{"formula": "rhombohedral Sr₃Cr₂O₈", "sg": "R3̄m, rhombohedral", "experiment": "a = 5.562, c = 20.221 Å (trigonal R-3m, single crystal, earlier single-crystal diffraction)", "xc": "DFT-r2SCAN", "lattice constant a [Å]": 5.568, "lattice constant c [Å]": 20.26, "density [g/cm³]": 4.532, "mean distance to the nearest neighbour [Å]": 1.885, "shortest distance from O to its first shell of neighbours [Å]": 1.693, "longest distance from O to its first shell of neighbours [Å]": 1.712}
{"formula": "monoclinic ordered In₀.₃Ga₀.₁Al₀.₆As₀.₆Sb₀.₄", "sg": "C2, monoclinic", "case": "-1% [100] uniaxial strain", "xc": "DFT-HSE06", "lattice constant a [Å]": 5.939, "lattice constant b [Å]": 30.10, "lattice constant c [Å]": 6.020, "density [g/cm³]": 4.668, "mean distance to the nearest neighbour [Å]": 2.558, "shortest distance from Al to its first shell of neighbours [Å]": 2.494}